Calculated properties

TPSS predicts that WTiO5 [Pmc2_1] (remark: doubtful) has a hole mass (harmonic mean over directions) of 1.781 m_e. rigid-ion Morse (force field) gives cubic TiSrO3 (-1.2% axial strain in the [111] direction) a volume of 12 Å³ per atom. Experimentally, unstrained TiSrO3 (Pm-3m) has a volume of 11.91 Å³/atom (diffraction). LDA predicts that GaCuI4 [I-4] ((001) biaxial strain, ε = +1.5%) (remark: doubtful) has an electron effective mass of 0.40 electron masses. PET-MAD-S 1.6+D3(BJ) (machine-learned potential) predicts that double perovskite YNaCs2F6 has a longitudinal speed of sound in a polycrystal of 3.964 km/s, a transverse speed of sound in a polycrystal of 2.255 km/s and an elastic Debye temperature of 284.5 K.